Formula & Symmetry & Case & lab value & Theory & Result \\
\hline
tetragonal Nb$_4$O$_5$ (niobium oxide) & P4$_2$/nmc, no. 137 & - & - & r2SCAN & calculated smallest direct gap 0.39 eV \\
trigonal NaY$_2$CuO$_4$ (sodium yttrium copper oxide) & P-3m1, no. 164 & - & - & HSE06 & calculated smallest direct gap 4.33 eV; calculated SOC-corrected band gap 4.15 eV; calculated density 4.69 g cm⁻³; formation energy with respect to competing phases 17 meV per atom \\
tetragonal ditantalum pentoxide & I4/mmm, no. 139 & - & Ta2O5 (Amm2): band gap = 4.0 eV (powder, diffuse reflectance); Ta2O5 (phase not stated): band gap = 4.0 eV (n-type) & HSE06 & calculated smallest direct gap 2.99 eV; calculated SOC-corrected band gap 2.50 eV \\
GdAg7GaV7F48 & Cm & - & - & HSE06 & calculated smallest direct gap 1.74 eV \\
trigonal ZrSn$_2$O$_6$ (zirconium tin oxide) & P-31m, no. 162 & - & - & HSE06 & calculated smallest direct gap 5.12 eV; calculated SOC-corrected band gap 5.12 eV; calculated density 6.46 g cm⁻³; formation energy with respect to competing phases 100 meV per atom \\
CrC7O5NHF2 & P-1 & - & - & HSE06 & calculated smallest direct gap 4.61 eV \\
orthorhombic Li$_5$InTe$_3$ (lithium indium telluride) & Pnma, no. 62 & - & - & HSE06 & calculated smallest direct gap 2.28 eV; calculated SOC-corrected band gap 1.94 eV \\
cubic beryllium tungstate & Pm-3n, no. 223 & - & - & HSE06 & calculated smallest direct gap 6.30 eV; calculated SOC-corrected band gap 6.26 eV; calculated density 3.06 g cm⁻³; formation energy with respect to competing phases 12 meV per atom \\
tetragonal Ba$_3$VO$_5$ (barium vanadium oxide) & P4/ncc, no. 130 & - & - & HSE06 & calculated smallest direct gap 2.52 eV \\
monoclinic GeC$_{11}$F$_{24}$ & Pc, no. 7 & without spin polarization & - & rev-vdW-DF2 & calculated smallest direct gap 2.69 eV \\
orthorhombic plumbic oxide & Pnnm, no. 58 & - & PbO2 (β, P42/mnm): optical gap = 1.7 eV & HSE06 & calculated smallest direct gap 0.27 eV; calculated SOC-corrected band gap 0.08 eV \\
triclinic Mg$_3$Ga$_4$Al$_2$Te$_{12}$ (magnesium gallium aluminum telluride) & P1, no. 1 & - & - & r2SCAN & calculated smallest direct gap 2.03 eV \\